{"compound": "Cd2ZnTe3", "space_group": "Cm", "method": "PBEsol", "lattice parameter a [Å]": 7.780, "lattice parameter b [Å]": 13.45, "unit-cell edge length c [Å]": 4.472}
{"compound": "Ta4NbVC2N4", "space_group": "P3m1", "method": "MACE-MPA-0 (machine-learned potential)", "bulk elastic modulus [GPa]": 320}
{"compound": "tetragonal BaFe2As2", "space_group": "I4/mmm", "system": "(100) surface, 9.8 Å film", "method": "RPBE", "remark": "doubtful", "mean density of states in a window of roughly ±0.2 eV centred on E_F [states/eV per atom]": 1.043}
{"compound": "CaF2-type CoSi2", "system": "neutral Si self-interstitial, supercell size: 24 atoms, chemical potential limit: Co-rich", "method": "PBEsol", "remark": "doubtful: it includes the strain energy of another functional's geometry", "defect formation enthalpy ΔH_f [eV]": 2.34}
{"compound": "LaNi2Ge2", "space_group": "I4/mmm", "system": "(100) facet, 4.2 Å slab", "method": "PBEsol", "surface energy σ [J/m2]": 1.40}
{"compound": "MgO", "space_group": "Fm-3m", "system": "(001) surface, 8.3 Å film", "experimental value": "surface energy = 1.2 J/m² (rock-salt, (001) face)", "method": "rigid-ion Morse (force field)", "surface energy σ [J/m2]": 1.11}
{"compound": "In3PAs2", "space_group": "P3m1", "experimental value": "In3PAs2 (alloy, F-43m): band gap = 0.7 eV (0 K, transmission edge and photoluminescence)", "method": "HSE06", "computed bandgap energy [eV]": 0.72}
{"compound": "In4O3Te3", "space_group": "Cm", "system": "(010) facet, 8.3 Å slab", "method": "LDA", "electron affinity χ [eV]": 4.80}
{"compound": "alpha-cristobalite SiO2", "space_group": "P41212", "system": "neutral missing Si atom, calculated in a cell of 24 atoms", "method": "PBEsol", "mean outward NN displacement Δr around the defect [Å]": -0.208, "largest host-atom relaxation distance [Å]": 0.562}
{"compound": "Fe3Ge", "space_group": "Pm-3m", "system": "(111) facet, 4.2 Å slab", "method": "MACE-MPA-0 (machine-learned potential)", "surface energy σ [J/m2]": 1.51}
{"compound": "In4Se3S", "space_group": "C2/m", "method": "LDA", "orientationally averaged effective hole mass (harmonic average) [m_e]": 0.118}
{"compound": "Fe2PtPd", "space_group": "I4/mmm", "method": "PBEsol", "E_form [eV per atom]": -0.13}
{"compound": "Sn2HfGeN4", "space_group": "Cm", "method": "PET-OMat-S (machine-learned potential)", "alloy formation enthalpy from the Ima2 parent compounds SnGeN2 and SnHfN2 [meV per atom]": 10.81}
{"compound": "MoSSe", "space_group": "P-6m2", "system": "Cr on the Mo site (next to 6 S), 12.5% Cr-doped, under -0.75% (0001) epitaxial strain", "method": "rev-vdW-DF2", "remark": "doubtful", "lattice parameter a [Å]": 3.185, "unit-cell edge length c [Å]": 12.71, "average of the 6 shortest interatomic distances from the doping site [Å]": 2.338, "relative change in mean atomic volume [%]": -0.525}
{"compound": "AlInB6N8", "space_group": "Cm", "method": "PBEsol", "mean atomic volume [Å³ per atom]": 8.1}
{"compound": "CaGa4O7", "space_group": "C2/c", "system": "neutral missing Ga atom (site 2 of 2), calculated in a cell of 24 atoms", "method": "HSE06@PBE", "computed E_LUMO − E_HOMO [eV]": 2.052, "cell spin magnetic moment [μ_B]": 3, "largest atomic spin magnetic moment [μ_B]": 0.459}
{"compound": "MgGeFe4O8", "space_group": "F-43m", "system": "neutral missing Fe atom, calculated in a cell of 28 atoms", "method": "optB86b-vdW+U", "mean density of states in a window of roughly ±0.4 eV centred on E_F [states/eV per atom]": 0.105, "DOS spin polarization near E_F [%]": -94.19, "cell spin magnetic moment [μ_B]": 34, "largest atomic spin magnetic moment [μ_B]": 4.308}
{"compound": "rutile WO2", "system": "(100) facet, 12.3 Å slab", "experimental value": "WO2 (P21/c): work function = 4.95 eV", "method": "PBE", "work function φ [eV]": 5.91}
{"compound": "TaWN2", "space_group": "P3m1", "system": "(11-20) facet, 9.1 Å slab", "method": "r2SCAN", "work function φ [eV]": 4.14}
{"compound": "InAl4Sb5", "space_group": "Cm", "method": "WC", "computed largest energy gap near the Fermi level [eV]": 0.770, "computed E_LUMO − E_HOMO [eV]": 0.770}
{"compound": "In2SeS", "space_group": "P63mc", "system": "sheet, layer count 3", "method": "PET-OMat-S+D3(BJ) (machine-learned potential)", "cleavage energy E_cl [J/m2]": 0.32}
{"compound": "Sn2GeSiO8", "space_group": "Pm", "method": "vdW-DF-cx", "remark": "doubtful: it includes the strain energy of another functional's geometry", "E_form [eV per atom]": -1.86}
{"compound": "ScCuS2", "space_group": "P3m1", "system": "(11-20) facet, 3.7 Å slab", "method": "PBE", "electron affinity χ [eV]": 3.69}
{"compound": "Sn3GeS8", "space_group": "P2/m", "system": "sheet, 1L", "method": "rev-vdW-DF2", "electron affinity χ [eV]": 5.62}
{"compound": "TaSeS", "space_group": "R3m", "system": "sheet, 2 layers", "method": "LDA", "mean density of states in a window of roughly ±0.2 eV centred on E_F [states/eV per atom]": 0.645}
{"compound": "GeSi3", "space_group": "P3m1", "method": "PET-OMat-S (machine-learned potential)", "mean atomic volume [Å³ per atom]": 21.1}
{"compound": "L12 MgAg3", "method": "r2SCAN+D4", "remark": "doubtful: it includes the strain energy of another functional's geometry", "E_form [eV per atom]": -0.12}
{"compound": "OsCoSb4", "space_group": "P2/m", "system": "(110) facet, 11.3 Å slab", "method": "LDA", "work function φ [eV]": 4.84}
{"compound": "hexagonal Mn3Sn", "space_group": "P63/mmc", "system": "Al substituting for Sn, 1 in 6", "method": "r2SCAN", "mean density of states in a window of roughly ±0.4 eV centred on E_F [states/eV per atom]": 0.737, "DOS spin polarization near E_F [%]": -48.32, "cell spin magnetic moment [μ_B]": 66.99, "largest atomic spin magnetic moment [μ_B]": 3.745}
{"compound": "CuZn2InSe4", "space_group": "Fmm2", "method": "PBEsol0", "computed bandgap energy [eV]": 2.10}
{"compound": "PtInAl", "space_group": "F-43m", "system": "neutral antisite Al on the Pt sublattice, supercell size: 24 atoms, reference: pure elements", "method": "vdW-DF-cx", "remark": "doubtful: it includes the strain energy of another functional's geometry", "defect formation enthalpy ΔH_f [eV]": 1.98}
{"compound": "GaAl3N4", "space_group": "Cm", "system": "neutral missing Ga atom, -2.25% biaxial strain in the (001) plane ({10-11} of the parent hexagonal lattice), 32-atom supercell", "method": "PBEsol", "mean outward NN displacement Δr around the defect [Å]": 0.136, "largest host-atom relaxation distance [Å]": 0.153}